Simulation summary

Crystal, Symmetry, Case, Functional, Remark, Result, lab value
Sr2Mg2Zn3AgSi4, Cm, -, DFT-PBEsol, -, computed band gap 0.00 eV, -
Cu4Si2S4TeSe, Cm, -, PBEsol+D3, -, energy of formation -0.41 eV per atom, -
FeNiSi2, P4/mmm, -, MACE-MPA-0 (machine-learned potential), -, bulk modulus 255 GPa, -
TiGaSi, Cmcm, under uniaxial strain of +0.8% in the [010] direction, r2SCAN+SOC, -, computed band gap 0.00 eV, -
BaIn2Ga2, I4/mmm, -, HSEsol+SOC, -, density of states within about 0.2 eV of the Fermi level 0.200 states/eV per atom, -
epsilon-Au3In, -, under uniaxial strain of -3% in the [001] direction, DFT (r2SCAN), -, density of states within about 0.2 eV of the Fermi level 0.310 states/eV per atom, -
CaPdRhP2, I-4m2, -, WC, -, energy of formation -0.97 eV per atom, -
Ti6IrSb, Pm-3, -, r2SCAN+SOC, -, computed band gap 0.00 eV, -
HfIrRhIn, I-4m2, -, r2SCAN-L, -, density of states within about 0.2 eV of the Fermi level 0.258 states/eV per atom; mean Fermi velocity 7.413 10⁵ m/s, -
sodium bisulfide (NaHS), I4/m, ε_biax = -1.2% in the (001) plane, SevenNet-0 (machine-learned potential), -, volume 18.4 Å³ per atom, -
Sr2Mn2OSe2F2, I4/mmm, under 12 GPa pressure, HSE12s, -, computed band gap 2.85 eV, -
Ru2NiAl3, P4/mmm, -, OFR2, -, density of states within about 0.2 eV of the Fermi level 0.562 states/eV per atom, -
AuCNS, R3m, -, PET-OMAD-S (machine-learned potential), -, lowest optical phonon at the zone centre (negative if imaginary) -64.20 cm⁻¹, -
Sn3TeSe5, R3, -, r2SCAN+rVV10, doubtful: it relaxed to a cell whose proportions differ from the given one's by over 8%, bulk modulus 31 GPa, -
TaTiNb4Si4, P4/m, -, DFT (r2SCAN), -, volume 15.7 Å³ per atom, -
MgHgSiGeP4, I-4, -, hybrid DFT (HSE06), -, volume 21.5 Å³ per atom, -
CsLi2ScBr6, R-3, -, PET-MAD-S 1.6 (machine-learned potential), -, lowest optical phonon at the zone centre (negative if imaginary) 33.49 cm⁻¹, -
Ta2NbMo3, P4/mmm, -, PET-OMat-S (machine-learned potential), -, bulk modulus 218 GPa, -
Ca6Mg2Cu3Ag, I4mm, -, AM05, doubtful: it includes the strain energy of another functional's geometry, energy of mixing from Ca3MgAg2 and Ca3MgCu2 in the P4/mmm structure 3.975 meV/atom, -
NiB, Cmcm, +6.75% shear strain between [100] and [010], HSEsol, without LO-TO splitting, top optical phonon 802 cm⁻¹, -
8H-zinc(II) sulfide, P63mc, ε_biax = +0.8% in the (11-20) plane, MACE-MPA-0 (machine-learned potential), -, "energy relative to the unstrained cell 1.000 meV/atom; mean in-plane stress, positive in tension 0.990 GPa", -
KZrO3, C2/m, -, DFT (r2SCAN), -, mean distance from K to its 7 nearest neighbours 2.736 Å, -
SnGeCO6, P312, -, evGW0@r2SCAN, -, computed smallest direct gap 3.298 eV, -
VInSbF6, P3, -, DFT (r2SCAN), doubtful: two programs disagree under PBEsol, computed band gap 1.41 eV, -
SrMg2H6, P4/mmm, under 4 GPa pressure, DFT (r2SCAN), -, lowest optical phonon at the zone centre (negative if imaginary) 176.9 cm⁻¹; mean electronic relative permittivity 3.455; long-wavelength refractive index (mean over directions) 1.859; birefringence (extraordinary less ordinary index) -0.098, -
NiAs-type barium monoxide, P63/mmc, ε_biax = +2% in the (10-10) plane, vdW-DF2, without LO-TO splitting, top optical phonon 395 cm⁻¹, unstrained BaO (Fm-3m): highest zone-centre phonon = 146 cm⁻¹ (infrared TO mode)
arsenic(III) selenide (As2Se3), P-3m1, ε_biax = +1.6% in the (0001) plane, SevenNet-l3i5+D3(BJ) (machine-learned potential), -, "energy relative to the unstrained cell 3.153 meV/atom; mean in-plane stress, positive in tension 1.329 GPa", -
V6CO2, P-31m, -, PBEsol+DMFT, -, largest lasting moment of a d shell in the paramagnet 0.221 μB; largest instantaneous moment of a d shell 1.858 μB; mass enhancement of the quasiparticles 1.375, -
HfZrTaNb5S12, P1, -, DFT (LDA), doubtful: it includes the strain energy of another functional's geometry, energy of mixing from Zr2TaNb5S12 and Hf2TaNb5S12 in the P1 structure 0.221 meV/atom, -
IrGaS, Pmn21, -, AM05, -, mean electron mass 0.54 electron masses, -
LaCo2B2, Fddd, -, hybrid DFT (HSE06), doubtful: it includes the strain energy of another functional's geometry, energy of formation -0.21 eV per atom, -
Hf4CN3, Cmmm, -, DFT (r2SCAN), -, density of states within about 0.2 eV of the Fermi level 0.242 states/eV per atom; shear modulus (Hill average) 186.1 GPa; Young's modulus (Hill average) 457.0 GPa; Poisson's ratio (Hill average) 0.228; longitudinal speed of sound in a polycrystal 6.231 km/s; transverse speed of sound in a polycrystal 3.700 km/s, -